The (010) surface of In3Al2P4As (Imm2) (8.1 Å film) was studied in HSE06 hybrid DFT, where its theoretical lowest direct bandgap equals 2.171 eV. The (100) facet of RbAuSeS2 (C2/c) (9.1 Å film) was studied in rev-vdW-DF2 (remark: doubtful: the cells may differ in a second way, such as a distortion that only some of them made, so their differences needn't come from the stated change), where its theoretical lowest direct bandgap equals 1.558 eV. Within DFT (PBEsol), MgCd2ZnS4 (R3m) is found to have a theoretical lowest direct bandgap of 1.439 eV. Within r2SCAN+D3(BJ), the (10-11) facet of ZrBr2 (R-3) (14.5 Å film) is found to have a theoretical lowest direct bandgap of 0.405 eV. Within HSE06 hybrid DFT, the (001) facet of KAlS2 (C2/c) (10.1 Å film) is found to have a theoretical lowest direct bandgap of 4.233 eV. Within r2SCAN meta-GGA, RbAu2AsS4 (I222) is found to have a theoretical lowest direct bandgap of 1.514 eV. K3BAs2 (C2/c) was studied in r2SCAN+D3(BJ)-ATM+SOC, where its theoretical lowest direct bandgap equals 2.092 eV. SrGeTeO6 (P312) was studied in DFT (PBEsol), where its theoretical lowest direct bandgap equals 3.355 eV. Within HSE06 hybrid DFT, the (010) surface of BaMgF4 (Cmcm) (14.4 Å film) is found to have a theoretical lowest direct bandgap of 8.702 eV. Experimentally, bulk BaMgF4 (Cmc21) has an optical gap of 9.5 eV (absorption onset from transmission and excitation spectra). A thin film exposing the (11-20) face of KIrS2 (about 11 Å thick (on the ordered crystal's own axes)) was studied in DFT (PBEsol), where its theoretical lowest direct bandgap equals 0.423 eV. Within r2SCAN meta-GGA, the (010) facet of MgCd3S2Te2 (Cm) (6.5 Å film) is found to have a theoretical lowest direct bandgap of 2.239 eV. The (100) facet of Ga3Al2P3Sb2 (Imm2) (6.1 Å film) was studied in DFT (PBEsol), where its theoretical lowest direct bandgap equals 0.431 eV. Within HSE06 hybrid DFT, the (100) facet of TaVO5 (P4/n) (3.4 Å film) (remark: doubtful: the cell's symmetry or starting geometry may have kept it from a lower structure) is found to have a theoretical lowest direct bandgap of 1.788 eV. Within HSE06 hybrid DFT, the (100) facet of BaSrW2O8 (I-4m2) (3.9 Å film) is found to have a theoretical lowest direct bandgap of 6.211 eV. Within HSE06 hybrid DFT, the (100) surface of CsAg3Se2 (C2/m) (22.8 Å film) is found to have a theoretical lowest direct bandgap of 0.929 eV. Pb5STe4 (R-3m) was studied in HSE06 hybrid DFT, where its theoretical lowest direct bandgap equals 1.056 eV. The (11-20) surface of SrHOI (P63mc) (10.5 Å film) was studied in r2SCAN meta-GGA, where its theoretical lowest direct bandgap equals 4.368 eV. Within DFT (PBEsol), a thin film exposing the (010) face of Ca2PbSnO6 (about 12 Å thick (on the ordered crystal's own axes), with S for the outermost O) is found to have a theoretical lowest direct bandgap of 0.957 eV. Within HISS+SOC, MgTe (Pmmn) is found to have a theoretical lowest direct bandgap of 3.350 eV. Measurements on MgTe (zincblende, F-43m) find a band gap of 3.4 eV (direct, low temperature). InAl3P4 (Cm) was studied in GW (G0W0 from PBEsol), where its theoretical lowest direct bandgap equals 2.371 eV. Within HISS+SOC, the (110) facet of LiScPdSn (F-43m) (4.6 Å film) is found to have a theoretical lowest direct bandgap of 0.328 eV. CdZn2Se3 (Cc) was studied in HSE06 hybrid DFT, where its theoretical lowest direct bandgap equals 1.969 eV. Within r2SCAN+rVV10, the (110) facet of NaCuC2 (P4/mmm) (7.9 Å film) is found to have a theoretical lowest direct bandgap of 1.528 eV. Al2PSb (I-42d) was studied in HSE12, where its theoretical lowest direct bandgap equals 2.012 eV.